r2SCAN+rVV10 gives Na2TeBr6 in P-31m a formation energy from the elements of -0.96 eV atom⁻¹. DFT (r2SCAN) predicts that FeSeS in P213 has a formation energy from the elements of -0.37 eV atom⁻¹. DFT-PBE gives Co2U5Ge2N8 in I4/mmm a formation energy from the elements of -1.08 eV atom⁻¹. hybrid DFT (HSE06) gives BaAcScHfO6 in R3 a formation energy from the elements of -3.53 eV atom⁻¹. r2SCAN+rVV10 gives rubidium tetrabromoaurate(III) (RbAuBr4) in C2/c a formation energy from the elements of -0.85 eV atom⁻¹. As measured, RbAuBr4 (P21/c) has a formation enthalpy of -497.5 kJ/mol (isoperibol solution calorimetry). DFT (r2SCAN) gives CaNb2N2 in R-3m a formation energy from the elements of -1.13 eV atom⁻¹. HSEsol predicts that SrAg2SnSe4 in P3121 has a formation energy from the elements of -0.78 eV atom⁻¹. DFT (r2SCAN) predicts that Be2MnO3 in Cc has a formation energy from the elements of -2.52 eV atom⁻¹. r2SCAN+rVV10 gives Rb5Sc3Mo2S10 in C2/m a formation energy from the elements of -1.60 eV atom⁻¹. DFT (r2SCAN) predicts that CaAg2Fe2S5 in Cmc21 has a formation energy from the elements of -0.75 eV atom⁻¹. DFT (r2SCAN) gives HfNbSnB in P-6m2 a formation energy from the elements of -0.57 eV atom⁻¹. r2SCANh gives HfZr2O6 in C2/m a formation energy from the elements of -3.71 eV atom⁻¹.